First-principles data

formula; space group; case; experimental value; functional; remark; atomic volume [A^3/atom]
C1 N4 Ti4 V1; #71; -0.8% equibiaxial strain in (001); -; MACE-MPA-0 (machine-learned potential); -; 9.3
half-Heusler LuNiSb; -; +2.4% equibiaxial strain in (111); unstrained LuNiSb (F-43m): volume = 20.04 Å³/atom (diffraction); DFT-PBEsol; -; 20.3
WMoN2; P3m1; -1.5% biaxial strain in the (0001) plane; -; DFT-PBEsol; -; 11.3
CaSnF6; R-3; -; -; DFT-PBE; -; 18.5
ScInN2; C2/m; -0.8% uniaxial strain along [001]; -; DFT-PBE; -; 12.3
Fe2 In1 Tm1; #225; -; -; DFT-r2SCAN; doubtful; 17.5
As2 O7 Zn2; #12; -; As2 O7 Zn2 (C2/c): volume = 12.13 Å³/atom (240 K, diffraction); CHGNet 0.3.0 (machine-learned potential); -; 12.4
Ca1 Cd1 Pd2; #225; -; -; AM05; -; 18.4
Hf1 N6 Ti2 Zr3; #38; +3% equibiaxial strain in (001); -; DFT-PBE; -; 11.9
Ba1 Ge1 Ti1; #129; -; -; DFT-PBE; -; 32.3
TaNbN2; Cm; -; -; DFT-r2SCAN; -; 13.0
Al1 B1 N2; #156; -2.4% equibiaxial strain in (0001); -; DFT-PBE; -; 8.0